With GGA-PBEsol, we obtain for hexagonal ZrCr₃B₂ [P6/mmm] a D(E) averaged from about 0.2 eV below to about 0.2 eV above E_F of 0.642 states/eV per atom. With PBE+U, we obtain for V2AgF8 [P21/c] an enthalpy of formation of -2.7 eV/atom. Calculations on monoclinic NaTlNiO₂ [P2₁/c] with PBE+U yield a cell volume per atom of 15 Å^3/atom. With r²SCAN+D3(BJ), we obtain for monoclinic AlNbAs₂Cl₂ [P2/m] a cell volume per atom of 21 Å^3/atom. With r²SCAN, we obtain for monoclinic HfMoN [Pm] a cell volume per atom of 14 Å^3/atom. Calculations on bcc antimony with r²SCAN yield a cell volume per atom of 27 Å^3/atom. In the lab, Sb (R-3m) shows a volume of 29.99 Å³/atom (78 K, diffraction). With PET-OMat-S (machine-learned potential), we obtain for AuCuSnBi [P3m1] an elastic stiffness constant C44 of 18.16 GPa, a VRH Poisson's ratio of 0.398, a longitudinal sound velocity v_l (polycrystalline) of 2.910 km/s, a transverse elastic wave velocity in the polycrystal of 1.200 km/s and a Θ_D (elastic) of 142.3 K. Calculations on tetragonal MnFeNi₆ [P4/mmm] with PET-OMat-S (machine-learned potential) yield a Hill shear modulus of 93.25 GPa, a Hill-averaged Young's modulus of 236.5 GPa, an elastic stiffness constant C11 of 242.5 GPa, an elastic stiffness constant C12 of 131.8 GPa, an elastic stiffness constant C13 of 134.7 GPa and an elastic stiffness constant C33 of 242.9 GPa. With GGA-PBE, we obtain for L12 ScPt₃ [Pm-3m] a cell volume per atom of 16 Å^3/atom. Experiment gives it a volume of 15.50 Å³/atom (diffraction). With r²SCAN, we obtain for Mg2ZnSSe2 [I-4m2] a lowest zone-center optical phonon frequency (negative if imaginary) of 72.70 cm^-1. With SCAN, we obtain for trigonal BAl₂N₃ [P3m1] a calculated bandgap energy of 3.6 eV. Calculations on orthorhombic La₄PdGe₈ [Pmm2] (at 5 GPa) with GGA-PBEsol yield a lattice parameter a of 4.027 Å, a b of 4.168 Å, a lattice parameter c of 16.78 Å, a crystal density of 7.327 g/cm^3 and an avg. NN distance r_NN of 2.730 Å. With GGA-PBEsol, we obtain for orthorhombic LaAlO₃ (LAO) [Imma] (+3.38% shear strain between [100] and [010]) a lowest zone-center optical phonon frequency (negative if imaginary) of 56.25 cm^-1, an ε_∞ (isotropic average) of 4.750 and a n_∞ (orientational average) of 2.179. Experiment gives unstrained LaAlO3 (R-3c) a refractive index of 2 (at 1240 nm, spectroscopic ellipsometry). Experiment gives unstrained LaAlO3 (phase not stated) an electronic permittivity of 4. Calculations on Ru2CoNi [Pmmm] with GGA-PBEsol yield a net spin moment of 0.3 Bohr magnetons per atom. Calculations on rhombohedral BiMn₂SbO₆ [R3] (+2.25% biaxial strain in the (0001) plane, other dimensions held) with PET-OMat-S (machine-learned potential) yield an energy difference ΔE with respect to the unstrained lattice of 9.400 meV per atom and an average in-plane normal stress (+ tensile, − compressive) of 4.769 GPa. With GGA-PBEsol, we obtain for tetragonal Cs₂AgBiBr₆ (cesium silver bismuth bromide) [P4/mmm] (+4.5% uniaxial strain along [100]) a cell volume per atom of 37 Å^3/atom. With GGA-PBE, we obtain for cubic Ba₃WSe₆ [Fm-3m] an enthalpy of formation of -1.1 eV/atom. With LDA, we obtain for trigonal PtSb₂ (platinum diantimonide) [P-3m1] a D(E) averaged from about 0.2 eV below to about 0.2 eV above E_F of 0.514 states/eV per atom and a Fermi velocity averaged over the Fermi surface of 9.978 10⁵ m/s. Calculations on HfO2 [P42/nmc] (at 15 GPa) with HSE06@PBE yield a calculated minimum direct energy gap of 6.587 eV. When HfO2 (phase not stated) at ambient pressure is measured, the smallest direct gap is 5.9 eV. With optB88-vdW, we obtain for monoclinic ordered Sn₀.₆₂₅Si₀.₃₇₅ [Cm] an enthalpy of formation of 0.2 eV/atom. With WC, we obtain for trigonal AlGa₅N₆ [P3m1] a calculated minimum direct energy gap of 2.307 eV. Calculations on tetragonal Ba₂ScNbO₆ [P4/mmm] with GGA-PBE (remark: doubtful) yield a CBM effective mass of 0.45 m₀. Calculations on trigonal Ge₂Sc₂Te₅ [P-3m1] with RPBE yield a harmonic mean of the directional hole effective masses of 0.734 m₀. With LDA, we obtain for rhombohedral MgCdZn₃S₅ [R3m] an enthalpy of formation of -1.0 eV/atom. With r²SCAN, we obtain for bixbyite indium(III) oxide [Ia-3] (remark: doubtful: two programs disagree under PBEsol) a harmonic mean of the directional hole effective masses of 7.218 m₀. With GGA-PBE, we obtain for monoclinic CoNi₃GeSi₃ [Pm] (remark: doubtful: it includes the strain energy of another functional's geometry) an enthalpy of formation of -0.4 eV/atom. With LDA, we obtain for tetragonal BaCuTeF [P4/nmm] a lattice parameter a of 4.321 Å, a lattice parameter c of 9.105 Å, a crystal density of 6.788 g/cm^3 and an avg. NN distance r_NN of 2.606 Å. In experiments on it, a = 4.43, c = 9.371 Å (cell quoted from ICSD entry 245624). With optB88-vdW, we obtain for TaMoCN [P3m1] a cell volume per atom of 11 Å^3/atom. Calculations on ZnIn2SnO6 [P-6m2] (at 1.5 GPa) with GGA-PBEsol yield a cell volume per atom of 13 Å^3/atom. Calculations on orthorhombic SnZrSi₂O₈ [Amm2] (at 1.5 GPa) with GGA-PBE yield a CBM effective mass of 0.36 m₀. With PET-OMat-S (machine-learned potential), we obtain for orthorhombic Ti₆AlInC₂ [Pmma] (+1.5% biaxial strain in the (100) plane) an energy difference ΔE with respect to the unstrained lattice of 5.846 meV per atom and an average in-plane normal stress (+ tensile, − compressive) of 4.118 GPa. Calculations on cubic RuW₇ [Im-3m] with GGA-PBEsol yield a crystal density of 18.66 g/cm^3, an avg. NN distance r_NN of 2.717 Å, a lattice parameter a of 6.275 Å and an average W-site bond length (8 nearest neighbors) of 2.717 Å.